Calculated properties

[rMS-RPBEl] hexagonal TiAlB4 (P6/mmm): calculated energy band gap = 0.00 eV
[HSE06] BaCuCrAs2 (I-4m2), spins parallel: calculated energy band gap = 0.00 eV
[HSE06] MgAu4In2 (I4/mmm): calculated energy band gap = 0.00 eV
[HSE12s] SrRuO3 (I4/mcm): calculated energy band gap = 0.00 eV; vs experiment: SrRuO3 (phase not stated): band gap 0 eV (metallic, no gap)
[PBEsol+DMFT] orthorhombic Fe5Co2Ni (Cmm2), under uniaxial strain of +1% in the [100] direction: calculated energy band gap = 0.00 eV
[vdW-DF2] orthorhombic Mo5CoPd3Pt (Pmm2): calculated energy band gap = 0.00 eV
[HSE12] CaSiN2 (I-42d): calculated energy band gap = 5.85 eV; vs experiment: CaSiN2 (Pbca): optical gap 4.5 eV (at an unstated temperature, by diffuse reflectance)
[vdW-DF] trigonal BaRhO6Cl (P312): calculated energy band gap = 0.16 eV
[HSE06] orthorhombic MoOs3 (Pmmn), (100)-plane biaxial strain: +1.5%, cell clamped out of plane: calculated energy band gap = 0.00 eV
[DD-RSH-CAM] orthorhombic AgCd2GaS4 (Pmn21), under biaxial strain of -3% in the (001) plane: calculated energy band gap = 2.54 eV; vs experiment: unstrained AgCd2GaS4 (orthorhombic, Pmn21): optical gap 2.15 eV (300 K)
[HSE06] orthorhombic LaEuAg2Cu2Ge4 (C222): calculated energy band gap = 0.00 eV
[PBE0-1/3] trigonal Pb5CdSe6 (P-3m1), under 2 GPa pressure: calculated energy band gap = 1.63 eV
[GW (G0W0@r²SCAN)] monoclinic C10H8N2S2 (P21/c), under 1 GPa pressure: calculated energy band gap = 4.63 eV
[HSE06] Mg2Cd2ZnO5 (Cm): calculated energy band gap = 2.38 eV
[HSE06] triclinic PtSe5SF2 (P1), at the lattice parameters of NiSe5SF2: calculated energy band gap = 1.79 eV
[HSE06] tetragonal VO2 (I41/amd) (remark: doubtful): calculated energy band gap = 1.71 eV; vs experiment: VO2 (phase not stated): optical gap 0.6 eV (semiconducting low-temperature phase, approximate, gradual absorption edge, optical absorption)
[GFN1-xTB (tight binding)] monoclinic Nb2Se3 (P21/m), under biaxial strain of +2.4% in the (100) plane: calculated energy band gap = 0.00 eV; vs experiment: unstrained Nb2Se3 (P21/m): band gap 0 eV (a metal, no gap)
[DD-RSH-CAM] hexagonal Kr (P63/mmc): calculated energy band gap = 12.58 eV; vs experiment: Kr (solid): band gap 11.6 eV (between occupied and unoccupied single-particle bands)
[PBEsol] orthorhombic BaGa2Se4 (Cccm), under biaxial strain of +0.75% in the (010) plane: calculated energy band gap = 1.73 eV
[DD-r²SCANH] monoclinic Ta2O5 (C2/m), under uniaxial strain of +0.8% in the [001] direction: calculated energy band gap = 5.98 eV; vs experiment: unstrained Ta2O5 (phase not stated): band gap 4.2 eV (300 K)
[HSE06+D3(BJ)] triclinic C6H11NO5 (P1): calculated energy band gap = 6.62 eV
[rVV10] monoclinic Sn3HfSSe7 (Cm), under uniaxial strain of +1% in the [010] direction, other dimensions fixed: calculated energy band gap = 0.00 eV
[PBEsol] rhombohedral LaLuCu2O6 (R32), under 4 GPa pressure: calculated energy band gap = 0.00 eV
[HSE06] SrSbAsO6 (P312), +1.5% shear strain between [1-100] and [0001]: calculated energy band gap = 5.02 eV
[EV93] orthorhombic Lu2Cu2SrPbS6 (Amm2), under uniaxial strain of +1.5% in the [100] direction: calculated energy band gap = 1.87 eV
[HSE06] rhombohedral ordered Ge0.1875Si0.8125 (R3m), at the lattice parameters of Sn3Si13: calculated energy band gap = 1.24 eV
[r²SCAN+D3(BJ)] monoclinic C4HClN2S2 (P21/c), under 0.5 GPa pressure: calculated energy band gap = 1.69 eV
[HSE06] monoclinic PdSnSe3 (C2/m): calculated energy band gap = 1.45 eV
[HSE06] tetragonal ordered Sn0.25Ge0.5Si0.25C (I-4): calculated energy band gap = 2.38 eV
[HSEsol] monoclinic SrLaAgSe3 (C2/m), under biaxial strain of -0.75% in the (010) plane: calculated energy band gap = 1.67 eV
[HSE06] PbHfO3 (Amm2): calculated energy band gap = 3.71 eV; vs experiment: PbHfO3 (perovskite, Pbam): band gap 3.4 eV (optical measurement)
[WC] M-type LuTaO4 (C2/c), under biaxial strain of -0.5% in the (001) plane: calculated energy band gap = 3.93 eV